crystal  symmetry  case  method  remark  result  lab value
Zr2ZnAs  P21/m  (100) surface plane  PET-MAD  -  adsorption energy of whole CO by a learned potential, which relaxed the structures -2.27 eV  -
Ca3La2Ag3RhF18  P1  -  PBE0  -  net moment 0.00 μB/atom  -
MnGa31Sb24As8  Cm  -  HSE06  -  theoretical band gap 0.00 eV  -
BiSc12Al11N24  Pm  -  HSE06  -  theoretical band gap 2.42 eV  -
γ2-Mn5Al8  R3m  -  r²SCAN  -  mean energy of a set of vacancies 0.56 eV  -
Nb2MoO8  P1  neutral Nb vacancy  r²SCAN  -  change of the net moment by a vacancy 1 μB  -
magnesium iodate  P3  -  r²SCAN+rVV10  -  density 4.96 g/cm³; energy above competing phases 18 meV/atom; cohesive energy 3.44 eV/atom  -
LaAg4Cd8  I4/mmm  -  r²SCAN+rVV10  -  density 9.07 g/cm³; energy above competing phases 10 meV/atom; cohesive energy 2.30 eV/atom; states at Fermi level 0.45 per eV per atom  -
Gd3BiO4Br4  Amm2  -  r²SCAN+U ΔSCF, scaled to measurement  -  estimated energy of Ce³⁺'s lowest 4f-5d absorption 3.35 eV  -
MnNiAs  Pnma  (101) surface plane  r²SCAN  -  work function 4.08 eV  -
Sr2Zr3O8  C2/m  -  r²SCAN  -  depth of the self-trapped hole's level 2.15 eV; hole self-trapping energy 0.772 eV  -
CaY4Zn5  P4/mmm  -  r²SCAN  -  density 5.22 g/cm³; energy above competing phases 7 meV/atom; cohesive energy 2.95 eV/atom; states at Fermi level 0.81 per eV per atom  -
wurtzite CdS  P63mc  interstitial H  the study of a defect in DD-RSH-CAM (with r²SCAN+rVV10's lattice and size correction)  -  defect's acceptor level by DD-RSH-CAM, above the valence-band top 2.55 eV; defect's deepest level by DD-RSH-CAM, from the nearer band edge 0.27 eV; interstitial hydrogen's donor level below the conduction-band bottom, by DD-RSH-CAM 0.27 eV; formation energy of interstitial H⁺ at the valence-band top, from H2 gas, by DD-RSH-CAM -0.21 eV  -
Mg4VO5  I4/m  -  r²SCANh  -  volume 9.4 Å³/atom  -
Bi3OsTa12O36  Cm  -  r²SCAN  the magnetic order is undecided  largest atomic moment 3.10 μB; magnetisation 0.09 T; lead of parallel spins over the best other order -1 meV per magnetic atom  -
CsErZnTe3  Cmcm  -  HSE06  -  volume 36.7 Å³/atom  volume 35.01 Å³/atom (153 K, diffraction)
Ag3Au3In  P63/m  (12-30) surface  r²SCAN  -  work function 4.65 eV  -
LiMg6Ga  Amm2  -  r²SCAN  -  energy of formation -0.05 eV/atom  -
Ca16AlV15O48  P-1  -  r²SCAN+U  -  energy of formation -2.97 eV/atom  -
ordered CuTe0.75Se0.25  Pmm2  neutral Cu vacancy  r²SCAN  -  change of the net moment by a vacancy 0.00 μB  -
CaAgMg28Cr2O32  Fmm2  -  HSE06  -  theoretical band gap 2.43 eV  -
Mg2HgZnS4  I-42m  -  HSE06  -  theoretical least direct gap 2.80 eV; theoretical band gap with spin-orbit coupling 2.78 eV  -
BaCuS3  P21  -  r²SCANh  -  volume 24.4 Å³/atom  -
Ti2VC3  Pnma  -  r²SCAN  -  shear modulus 209 GPa; Young's modulus 503 GPa  -
LaRhGe3  I4mm  -  r²SCAN  -  shear modulus 51 GPa; Young's modulus 132 GPa  -
Ta3Ga2N  P4132  (221) surface  r²SCAN+rVV10  -  surface energy 2.28 J/m2  -
PbZr2O2  I4/mmm  -  r²SCAN+rVV10  -  bulk modulus 138 GPa  -
HgIn2Se3  C2/m  -  HSE06  -  theoretical least direct gap 1.95 eV  -
Co6Al5Ge  Cmmm  -  r²SCAN, from the Fermi surface  -  mean plasma frequency 4.44 eV  -
Dy3S2  R-3m  -  r²SCAN  -  density 7.70 g/cm³; energy above competing phases 2 meV/atom; states at Fermi level 0.35 per eV per atom  -
Sc3Bi2Te  P-3m1  -  r²SCAN  -  shear modulus 38 GPa; Young's modulus 95 GPa  -
Ag2MgGaF7 weberite  -  -  r²SCAN  -  density 5.19 g/cm³; energy above competing phases -3 meV/atom; cohesive energy 4.05 eV/atom  -